First-principles data

Calculations on Ca2NiCu (Fm-3m) with DFT-r2SCAN yield a computed electronic band gap of 0.00 eV.
With DFT-r2SCAN, we obtain for the tungsten nickel carbide W₉NiC₈ (P6̄m2, No. 187) a computed electronic band gap of 0.00 eV.
Calculations on BiPO4 (P21/m) with DFT-HSE06 yield a computed electronic band gap of 5.29 eV. Experiment gives it a band gap of 4.54 eV (powder, diffuse reflectance).
Calculations on the lanthanum nickel germanide LaNiGe (P4/nmm, No. 129) with r²SCAN+rVV10 yield a computed electronic band gap of 0.00 eV.
With DFT-HSE06, we obtain for NaGeSbTe3 (P3m1) a computed electronic band gap of 1.15 eV.
Calculations on intermetallic ThPtIn (P6̄2m, No. 189) with DFT-r2SCAN yield a computed electronic band gap of 0.00 eV.
Calculations on SrAgSF (Ibca, No. 73) with DFT-HSE06 yield a computed electronic band gap of 3.37 eV.
Calculations on the hafnium gallium antimonide Hf₂GaSb₃ (P4̄m2, No. 115) with r²SCAN+rVV10 yield a computed electronic band gap of 0.00 eV.
With DFT-HSE06, we obtain for Hf₂N₂S (Immm, No. 71) a computed electronic band gap of 3.20 eV.
With DFT-HSE06, we obtain for elpasolite Cs₂NaHoCl₆ (remark: 4f levels left out) a computed electronic band gap of 6.64 eV.
Calculations on the sodium cobalt iridium sulfide Na₂CoIrS₄ (P2/m, No. 10) with DFT-HSE06 yield a computed electronic band gap of 1.55 eV.
With r²SCAN+rVV10, we obtain for ThN₂H₂ (Pa3̄, No. 205) a computed electronic band gap of 3.49 eV.
Calculations on the magnesium nickel carbide MgNi₃C (Pm3̄m, No. 221) with DFT-r2SCAN yield a computed electronic band gap of 0.00 eV. When MgNi3C (Pm-3m) is measured, the band gap is 0 eV (a metal, no gap).
With DFT-r2SCAN, we obtain for Nd3CuAl5 (P-6) (no spin) (remark: 4f levels left out) a computed electronic band gap of 0.00 eV.
Calculations on TlSi2P2 (C2/m) with DFT-HSE06 yield a computed electronic band gap of 0.19 eV.
Calculations on NASICON-type lithium titanium phosphate with DD-r²SCANH yield a computed electronic band gap of 5.68 eV.
Calculations on Mo4ZnB4 (P-4m2) with DFT-r2SCAN yield a computed electronic band gap of 0.00 eV.
Calculations on NbICl (F4̄3m, No. 216) with HSE06+D3 yield a computed electronic band gap of 2.21 eV.
Calculations on GeO2 (Pnma) with DFT-HSE06 yield a computed electronic band gap of 4.56 eV. As measured, GeO2 (amorphous) has an optical gap of 5.6 eV (absorption edge, fused glass).
Calculations on Al3BO6 (P21) with DFT-HSE06 yield a computed electronic band gap of 7.69 eV.
Calculations on CuKrBr (P4/nmm, No. 129) with r²SCAN+D4 yield a computed electronic band gap of 2.07 eV.
Calculations on rock salt lead telluride (Fm3̄m, No. 225) with r²SCAN+rVV10 yield a computed electronic band gap of 1.02 eV. In experiments on PbTe (Fm-3m), the band gap is 0.19 eV (rock salt, 4 K, earlier experiment).
With DFT-HSE06, we obtain for Cs2LiScBr6 (P-3m1) a computed electronic band gap of 4.45 eV.
With r²SCANh, we obtain for Sr3H2(BH4)2F2 (P-1) a computed electronic band gap of 4.27 eV.